Within PET-MAD-S 1.6+D3(BJ) (machine-learned potential), ScBiSb2Se2Te4 (Pm) is found to have a lowest optical phonon at the zone centre (negative if imaginary) of 36.99 cm⁻¹.
monoclinic cesium calcium cadmium selenide Cs<sub>2</sub>CaCd<sub>2</sub>Se<sub>4</sub> (No. 12) ((010) plane strained biaxially by -3%, remaining dimensions unchanged) was studied in PBEsol, where its lowest optical phonon at the zone centre (negative if imaginary) equals 50.14 cm⁻¹, its mean electronic relative permittivity equals 5.655 and its long-wavelength refractive index (mean over directions) equals 2.378.
ZnCdGa4O8 (C2/m) (+2.4% shear strain between [001] and [010]) was studied in r²SCAN, where its lowest optical phonon at the zone centre (negative if imaginary) equals 77.04 cm⁻¹, its mean electronic relative permittivity equals 4.161 and its long-wavelength refractive index (mean over directions) equals 2.040.
Within r²SCAN+D3(BJ)-ATM, α-PbO2-type germanium(IV) oxide (No. 60) (+1.5% [010]/[100] shear strain) is found to have a lowest optical phonon at the zone centre (negative if imaginary) of 200.2 cm⁻¹, a mean electronic relative permittivity of 4.087 and a long-wavelength refractive index (mean over directions) of 2.022. As measured, unstrained GeO2 (P42/mnm) has an electronic permittivity of 4.1 (in the basal plane). As measured, unstrained GeO2 (amorphous) has a refractive index of 1.571.
Within PBEsol, rhombohedral SnPb<sub>3</sub>Se<sub>3</sub>Te (No. 160) (ε<sub>biax</sub> = -1% in the (0001) plane) is found to have a lowest optical phonon at the zone centre (negative if imaginary) of 39.36 cm⁻¹.
hexagonal intermetallic Y<sub>4</sub>InAl (No. 187) was studied in PBEsol, where its lowest optical phonon at the zone centre (negative if imaginary) equals 68.03 cm⁻¹.
chalcopyrite AISe (uniaxially strained by -4.5% along [110], zero transverse strain) was studied in GAM, where its lowest optical phonon at the zone centre (negative if imaginary) equals 26.60 cm⁻¹.
Within MACE-MPA-0 (machine-learned potential), SmSb2O4Br (P4/mmm) is found to have a lowest optical phonon at the zone centre (negative if imaginary) of 58.35 cm⁻¹.
Within PBEsol, tetragonal intermetallic ZrHfGa<sub>6</sub> (No. 123) is found to have a lowest optical phonon at the zone centre (negative if imaginary) of 72.22 cm⁻¹, a resistivity from phonons at 300 K (in the basal plane) of 12.33 μΩ cm, a resistivity from phonons at 300 K (along c) of 12.32 μΩ cm, an electron-phonon coupling constant λ of 0.586 and an electrons' mean free path at 300 K of 7.553 nm.
Within r²SCAN, corundum-type gallium sesquioxide is found to have a lowest optical phonon at the zone centre (negative if imaginary) of 157.8 cm⁻¹, a mean lattice thermal conductivity at 300 K of 15.12 W/(m K), a lattice thermal conductivity across the c axis at 300 K of 14.23 W/(m K), a lattice thermal conductivity along the c axis at 300 K of 16.91 W/(m K) and a mean lattice thermal conductivity at 300 K with a single isotope of each element of 15.24 W/(m K). Measurements on Ga2O3 (β, C2/m) find a thermal conductivity of 21 W/(m K) and a thermal conductivity of 0.2 W/(cm K), or 20 W/(m K).
Within PBEsol, Cs2FeCdC6N6 (Fm-3m) is found to have a lowest optical phonon at the zone centre (negative if imaginary) of -66.17 cm⁻¹.
Within r²SCAN, Ta2Pt3 (I4/mmm) is found to have a lowest optical phonon at the zone centre (negative if imaginary) of 63.17 cm⁻¹.
hexagonal intermetallic Fe<sub>3</sub>MgSn<sub>2</sub> (No. 191) was studied in HSE06 (remark: doubtful), where its lowest optical phonon at the zone centre (negative if imaginary) equals -61.78 cm⁻¹.
Within MACE-MPA-0 (machine-learned potential), cubic intermetallic ZnRh<sub>2</sub>Ga (No. 225) is found to have a lowest optical phonon at the zone centre (negative if imaginary) of 175.3 cm⁻¹.
tetragonal CuBa<sub>2</sub>O<sub>2</sub>F<sub>2</sub> (No. 139) (+5.4% [110]/[001] shear strain) was studied in PBEsol, where its lowest optical phonon at the zone centre (negative if imaginary) equals 82.35 cm⁻¹.
tetragonal intermetallic RuPt (No. 123) was studied in MACE-MPA-0 (machine-learned potential), where its lowest optical phonon at the zone centre (negative if imaginary) equals 143.0 cm⁻¹.
Within r²SCAN, trigonal Mg<sub>2</sub>Cs<sub>2</sub>Si<sub>2</sub>O<sub>7</sub> (No. 162) is found to have a lowest optical phonon at the zone centre (negative if imaginary) of 43.44 cm⁻¹.
monoclinic hafnium molybdenum germanide HfMoGe<sub>4</sub> (No. 12) was studied in HSE06, where its lowest optical phonon at the zone centre (negative if imaginary) equals 128.9 cm⁻¹.
Au2Ag3 (R-3m) was studied in PBEsol, where its lowest optical phonon at the zone centre (negative if imaginary) equals 33.81 cm⁻¹.
Within PET-OMAD-S (machine-learned potential), tetragonal Ga<sub>5</sub>PAs<sub>4</sub> (No. 119) is found to have a lowest optical phonon at the zone centre (negative if imaginary) of 57.48 cm⁻¹, a mean lattice thermal conductivity at 300 K of 23.27 W/(m K), a lattice thermal conductivity across the c axis at 300 K of 26.25 W/(m K) and a mean lattice thermal conductivity at 300 K with a single isotope of each element of 23.60 W/(m K). In the lab, GaP0.2As0.8 (alloy, F-43m) shows a thermal conductivity of 0.2 W/(cm K) (polycrystal, 273 K, Te-, Se- or Si-doped, n = 2-4e18 cm-3).
Within r²SCAN, monoclinic Ag<sub>3</sub>ScAs<sub>2</sub>O<sub>8</sub> (No. 12) (pressurized to 8 GPa) is found to have a lowest optical phonon at the zone centre (negative if imaginary) of -63.06 cm⁻¹.
Within r²SCAN, tetragonal Pt<sub>4</sub>Ti<sub>4</sub>GeSi<sub>3</sub> (No. 121) is found to have a lowest optical phonon at the zone centre (negative if imaginary) of 111.6 cm⁻¹, a mean lattice thermal conductivity at 300 K of 23.30 W/(m K), a lattice thermal conductivity across the c axis at 300 K of 23.98 W/(m K), a lattice thermal conductivity along the c axis at 300 K of 21.94 W/(m K) and a mean lattice thermal conductivity at 300 K with a single isotope of each element of 23.92 W/(m K).
Within r²SCAN, CuZn2AlSe4 (I-42m) is found to have a lowest optical phonon at the zone centre (negative if imaginary) of 68.42 cm⁻¹, a mean lattice thermal conductivity at 300 K of 8.794 W/(m K), a lattice thermal conductivity across the c axis at 300 K of 8.616 W/(m K), a lattice thermal conductivity along the c axis at 300 K of 9.149 W/(m K) and a mean lattice thermal conductivity at 300 K with a single isotope of each element of 8.975 W/(m K).
Nb3Mo2 (I4/mmm) was studied in PET-OMAD-S (machine-learned potential), where its lowest optical phonon at the zone centre (negative if imaginary) equals 94.08 cm⁻¹.